Cs2YScS4 (P-3m1) / r2SCAN / formation energy -2.06 eV/atom
Al₂Ga₄As₃P₃ (P3m1, no. 156) / r2SCAN / density 4.182 g/cm³ / mean distance to the nearest neighbour 2.390 Å / lattice constant a 3.935 Å / lattice constant c 19.26 Å / mean distance from the P site to its 4 nearest neighbours 2.387 Å
B2 YZn / PET-OMat-S (machine-learned potential) / volume 22.9 Å³/atom; vs experimental value: volume 22.56 Å³/atom (diffraction)
MgHgS2 (P3m1) / HSEsol / volume 23.7 Å³/atom
Pt₄FeMn₃ (P2/m, no. 10) / PBEsol / formation energy -0.22 eV/atom
Mn₃W₅ (P4/mmm, no. 123) / PBEsol / formation energy 0.15 eV/atom
monosilane (SiH₄) (I-43m, no. 217) / mBJ / onset of strong absorption (10 per μm) 9.743 eV / reflectance at 589 nm 2.349 % / refractive index at 589 nm 1.362 / extinction coefficient at 589 nm 0.000 / refractive index at 193 nm 1.481 / extinction coefficient at 193 nm 0.000
Lu₂AsSb (R-3m, no. 166) / SevenNet-l3i5 (machine-learned potential) / formation energy -1.22 eV/atom
Cd2Zr3O8 (C2/m) / PBEsol / volume 14.1 Å³/atom
Zn₅Be₂S₇ (R3m, no. 160), +1% isotropic strain within the (0001) plane / PBEsol+D4 / mean electron effective mass 0.24 m_e
Cd₇S₂Se₂Te₃ (R-3m, no. 166) / mBEEF / density of states within about 0.4 eV of the Fermi level 0.208 states/eV per atom
rock-salt hafnium mononitride / r2SCAN / lattice constant a 4.525 Å / density 13.80 g/cm³ / mean distance to the nearest neighbour 2.263 Å; vs experimental value: a = 4.518 Å (fcc), density 13840 kg/m³